DFT results

We ran r²SCAN+U on Er$_8$Mn$_7$O$_{24}$ (space group P$\bar{1}$) and found that its shear modulus μ is 79 GPa and its modulus of elasticity is 207 GPa. When Pb$_3$Zn$_2$S$_4$ (space group R$\bar{3}$m) is calculated with r²SCAN+rVV10, the shear modulus μ is 22 GPa and the modulus of elasticity is 59 GPa. We ran DFT-r2SCAN on Ni3Ga2As (space group Pnma) and found that its shear modulus μ is 56 GPa. When NaMn$_2$P$_2$ (space group I4/mmm) is calculated with DFT-r2SCAN, the shear modulus μ is 33 GPa and the modulus of elasticity is 75 GPa. When ScFeOs$_2$ (space group Fm$\bar{3}$m) is calculated with DFT-r2SCAN, the shear modulus μ is 98 GPa and the modulus of elasticity is 255 GPa. We ran DFT-r2SCAN on tetragonal Mn$_2$B (space group I4/mcm) and found that its shear modulus μ is 174.6 GPa and its modulus of elasticity is 413 GPa. We ran DFT-r2SCAN on Mn$_6$MoReN$_8$ (space group F$\bar{4}$3m) and found that its shear modulus μ is 48 GPa and its modulus of elasticity is 127 GPa. We ran r²SCAN+U on Cs$_3$Fe$_3$Os$_4$O$_{16}$ (space group P$\bar{4}$3m) and found that its shear modulus μ is 18 GPa and its modulus of elasticity is 46 GPa. When PrMn$_2$GeSi (space group I4mm) is calculated with DFT-r2SCAN, the shear modulus μ is 62 GPa and the modulus of elasticity is 150 GPa. When Mn2SnBi (space group Pnma) is calculated with DFT-r2SCAN, the shear modulus μ is 30 GPa and the modulus of elasticity is 78 GPa. We ran r²SCAN+U on MnFe$_4$In$_5$O$_{15}$ (space group Cmcm) and found that its shear modulus μ is 74 GPa and its modulus of elasticity is 197 GPa. When GeTe (space group R$\bar{3}$m) is calculated with r²SCAN+rVV10, the shear modulus μ is 21 GPa and the modulus of elasticity is 50 GPa. Experiment gives GeTe (R3m) a shear modulus of 20 GPa (resonant ultrasound spectroscopy at room temperature) and a Young's modulus of 50.9 GPa (resonant ultrasound spectroscopy at room temperature). When FePO$_4$ (space group C222$_1$) is calculated with DFT-r2SCAN, the shear modulus μ is 16 GPa and the modulus of elasticity is 31 GPa. When TiNbMn$_4$ (space group P6$_3$mc) is calculated with DFT-PBEsol, the shear modulus μ is 63 GPa and the modulus of elasticity is 175 GPa. When Fe$_2$O$_2$(OH)$_2$·H$_2$O (space group P2$_1$) is calculated with r²SCAN+U+rVV10, the shear modulus μ is 53 GPa and the modulus of elasticity is 135 GPa. We ran DFT-r2SCAN on ordered W$_{0.5}$Mo$_{0.5}$N$_2$ (space group P$\bar{6}$m2) and found that its shear modulus μ is 230 GPa and its modulus of elasticity is 569 GPa.